| Compound | Space group | System | experiment | Method | Remark | Result |
|---|---|---|---|---|---|---|
| magnesium hafnate | I4/mcm | - | - | HSE06 | - | calculated direct gap Eg,dir 3.577 eV |
| Mn2Co2N | Cmmm | +3% shear, axes [010] and [100] | - | PET-OMat-S (machine-learned potential) | - | strain energy 2.411 meV per atom; tangential stress 2.523 GPa |
| SnSi5 | Imm2 | on the lattice of GeSi5 | - | PBEsol | - | average distance from each atom to its closest neighbor 2.330 Å; average distance from the Sn site to its 4 nearest neighbors 2.511 Å |
| ordered Ga0.5Al0.5P | P-4m2 | -0.8% isotropic strain within the (100) plane | - | PBEsol | doubtful | average electron effective mass 0.29 m0 |
| Pb2Cd3ZnSe6 | P4/mmm | at 2 GPa | - | r²SCAN | - | volumetric strain -3.070 % |
| MgHgZn2S4 | P3m1 | P3m1-type order, 10% pairs of dissimilar atoms | - | SevenNet-l3i5 (machine-learned potential) | - | energy relative to the P3m1 ordering with 20% unlike pairs -4.734 meV per atom |
| Si9C | Imm2 | +4.5% shear, axes [001] and [010] | - | GFN1-xTB (tight binding) | - | strain energy 8.298 meV per atom; tangential stress 3.031 GPa |
| ZrS2 | Fm-3m | - | ZrS2 (P-3m1): highest zone-centre phonon = 335 cm⁻¹ (Raman at room temperature) | rev-vdW-DF2 | without LO-TO splitting | top zone-centre optical mode 265 cm-1 |
| W2S3Se | Pmm2 | +1% uniaxial strain along [001] | - | PBE+D3(BJ) | - | volume 18 A^3/atom |
| ordered In0.5Al0.5N | I4_1/amd | - | - | PET-OMat-S (machine-learned potential) | - | volume 11 A^3/atom |
| Au8O3S | P-42m | +0.8% isotropic strain within the (001) plane | - | PBEsol | - | directional harmonic mean hole mass ⟨1/mh*⟩⁻¹ 0.255 m0; strain energy 0.109 meV per atom; mean in-plane stress σ∥ (positive = tensile) 0.114 GPa |
| Na2BaMgP2O8 | P-3 | -0.75% isotropic strain within the (0001) plane | - | PET-MAD-S 1.6 (machine-learned potential) | - | strain energy 0.906 meV per atom; mean in-plane stress σ∥ (positive = tensile) -1.628 GPa |
| Co2InSb | Fm-3m | at 4 GPa | - | PBE | - | net magnetic moment μ 0.3 μ_B/atom |
| bismuth antimonide | P2_1/m | uniaxial strain ∥ [001]: -3% | - | PBE | doubtful | strain energy 7.736 meV per atom |
| ordered AlP0.25Sb0.75 | Pmm2 | -1% isotropic strain within the (001) plane | - | PBEsol | - | lowest zone-center optical phonon frequency (negative if imaginary) 54.27 cm-1 |
| CsScHf2O6 | Amm2 | - | - | PBEsol | doubtful: it includes the strain energy of another functional's geometry | formation energy per atom -3.1 eV/atom |
| ordered Si0.5Sn0.5 | F-43m | - | - | r²SCAN | doubtful | average electron effective mass 0.14 m0 |
| Si7C | Amm2 | -3.6% biaxial strain in the (001) plane | - | LDA | - | electronic density of states near the Fermi level (within about 0.2 eV) 0.122 states/eV per atom |
| thallium iodide | - | nanosheet, in-plane εxx = εyy = +2% | - | SevenNet-0 (machine-learned potential) | - | lowest zone-center optical phonon frequency (negative if imaginary) 17.44 cm-1 |
| ordered Hf0.5Ti0.5N | Pmmn | - | - | MACE-MPA-0 (machine-learned potential) | - | compression modulus 274 GPa |
| Y5Si3C | P63/mcm | +3.6% uniaxial strain along [1-100] | - | MACE-MPA-0 (machine-learned potential) | - | volume 22 A^3/atom |
| ordered Ga0.6Al0.4N | I-4m2 | - | - | PBE | - | static εr 10 |
| cupric oxide | P4_2/mmc | uniaxial strain ∥ [110]: +2% | unstrained CuO (C2/c): volume = 9.85 Å³/atom (diffraction) | PBE | - | volume 11 A^3/atom |
| wurtzite cadmium selenide | P6_3mc | (0001) in-plane biaxial strain of +1.6%, no out-of-plane cell relaxation | unstrained CdSe (P63mc): band gap = 1.8 eV (0 K) | HSE06@PBE | - | calculated band gap 1.4 eV |